{"compound": "Na2WO4", "space_group": "Fd-3m", "method": "r2SCANh", "formation energy [eV per atom]": -2.32, "experiment": "formation enthalpy -1545 kJ/mol (reaction calorimetry)"}
{"compound": "Sr2SnSe5", "space_group": "P21212", "method": "r2SCAN meta-GGA", "volume [Å³ per atom]": 27.6, "experiment": "volume 26.77 Å³/atom (293 K, diffraction)"}
{"compound": "niningerite (magnesium sulfide)", "method": "HSE06 hybrid DFT", "theoretical band gap [eV]": 3.81}
{"compound": "Bi3FeMo2O12", "space_group": "C2/c", "method": "r2SCAN+U, corrected for spin-orbit coupling", "formation energy [eV per atom]": -1.66}
{"compound": "stannite copper cadmium tin selenide", "space_group": "I-42m", "method": "r2SCAN+rVV10, corrected for spin-orbit coupling", "formation energy [eV per atom]": -0.43}
{"compound": "LiAlSi2O6", "space_group": "C2/c", "method": "BEEF-vdW", "formation energy [eV per atom]": -2.79, "experiment": "formation enthalpy -3054 kJ/mol (298.15 K, critical compilation of experimental data)"}
{"compound": "inverse spinel copper ferrite", "space_group": "Imma", "method": "r2SCAN+D3", "remark": "D3 may have made this false", "volume [Å³ per atom]": 10.4}
{"compound": "potassium magnesium carbonate", "space_group": "R-3m", "method": "PBE+D3", "bulk modulus [GPa]": 59, "experiment": "bulk modulus 57 GPa (single crystal, synchrotron single-crystal XRD in a diamond-anvil cell)"}